Computed values

formula; symmetry; case; method; remark; result; observed
TiZrHf2O8; No. 82; (100) plane strained biaxially by -1.2%; r²SCAN+D3(BJ); -; calculated VBM–CBM gap 3.85 eV; -
SrTiO3; Imma; on the lattice of SrSnO3; HSE03; -; calculated lowest direct bandgap 2.757 eV; unstrained SrTiO3 (Pm-3m): smallest direct gap = 3.74 eV (photoelectrolysis quantum efficiency)
CoPt3Si8; Cmmm; +3% uniaxial strain along [001]; MACE-MPA-0 (machine-learned potential); -; V/N 15.6 A^3/atom; -
GeBi4Te7; No. 164; -; GGA-PBEsol; doubtful: it includes the strain energy of another functional's geometry; E_f -0.19 eV atom⁻¹; formation enthalpy = -231.7 kJ/mol, or -0.2001 eV/atom (298 K, EMF)
AlGa3In3As7; No. 160; -; GGA-PBE; -; V/N 26.2 A^3/atom; -
Th2SbN2; I4/mmm; -2% biaxial strain in the (001) plane; r²SCAN; without LO-TO splitting; highest-frequency Γ mode without LO–TO splitting 583 cm^-1; -
SnPbCO; No. 156; -; rev-vdW-DF2; without LO-TO splitting; highest-frequency Γ mode without LO–TO splitting 558 cm^-1; -
cubic barium metatitanate; No. 221; (001) plane strained biaxially by -0.75%; optB88-vdW; -; calculated lowest direct bandgap 1.861 eV; unstrained BaTiO3 (Pm-3m): band gap = 3.41 eV (thermal gap from high-temperature equilibrium conductivity (above 600 C), conductivity minimum vs PO2)
Ga2CO; No. 156; -; GGA-PBE; without LO-TO splitting; highest-frequency Γ mode without LO–TO splitting 640 cm^-1; -
AlInAsP; No. 31; -; GGA-PBEsol; without LO-TO splitting; highest-frequency Γ mode without LO–TO splitting 415 cm^-1; -
L12 Pd3Sc; No. 221; -; LAK; -; DOS near E_F (about ±0.2 eV) 0.498 states/eV per atom; -
Co2Pd3CrO6; No. 12; -; GGA-PBEsol; -; "cell parameter a 4.911 Å; b lattice parameter 8.506 Å; cell length c 6.160 Å; density 7.834 g/cm³; average nearest-neighbor distance ⟨d_NN⟩ 1.921 Å; lattice angle β of the conventional cell 105.4 deg"; -
WNbSe4; No. 65; -; rSCAN; doubtful: it includes the strain energy of another functional's geometry; E_f -0.43 eV atom⁻¹; -
half-Heusler titanium cobalt antimonide; No. 216; +2.4% axial strain in the [110] direction; GGA-PBEsol; -; V/N 16.6 A^3/atom; -
zirconium disulphide; No. 14; (010) plane strained biaxially by +1.6%; GGA-PBEsol; -; "hole effective mass (harmonic mean over directions) 0.542 mₑ; strain energy E_s 2.448 meV/atom; average in-plane normal stress (+ tensile, − compressive) 1.495 GPa"; -
Na3TaNb2O9; P-3m1; +3% biaxial strain in the (0001) plane; vdW-DF-C09; -; calculated lowest direct bandgap 1.729 eV; -
4H-carborundum; -; -0.5% axial strain in the [0001] direction; PET-OMat-S (machine-learned potential); -; "strain energy E_s 0.446 meV/atom; σ_uniaxial (tensile > 0) -2.701 GPa"; -
Ge2Bi3SbTe8; -; free-standing 2D crystal; HSE06@PBE; -; electron affinity 3.92 eV; -
In2Au; No. 160; +1.5% axial strain in the [0001] direction; GGA-PBE; -; V/N 25.1 A^3/atom; unstrained In2Au (Fm-3m): volume = 22.91 Å³/atom (diffraction)
SnGeSSe3; Pm; -; PET-MAD-S 1.6+D3(BJ) (machine-learned potential); -; E_f -0.32 eV atom⁻¹; -
Al2AsSb; R3m; +1.5% biaxial strain in the (0001) plane, other dimensions held; MACE-MPA-0 (machine-learned potential); -; "strain energy E_s 4.971 meV/atom; average in-plane normal stress (+ tensile, − compressive) 1.934 GPa"; -
Ca4Al6O13; I-43m; -3% biaxial strain in the (001) plane, other dimensions held; rigid-ion Morse (force field); -; "strain energy E_s 18.60 meV/atom; average in-plane normal stress (+ tensile, − compressive) -7.264 GPa"; -
body-centered cubic gold; -; -; SevenNet-l3i5 (machine-learned potential); -; "elastic tensor component C11 113.7 GPa; elastic tensor component C12 127.9 GPa; elastic tensor component C44 33.57 GPa"; -
RuTa; No. 123; (001) plane strained biaxially by +1%; GGA-PBE; -; (001) out-of-plane strain -1.115 %; -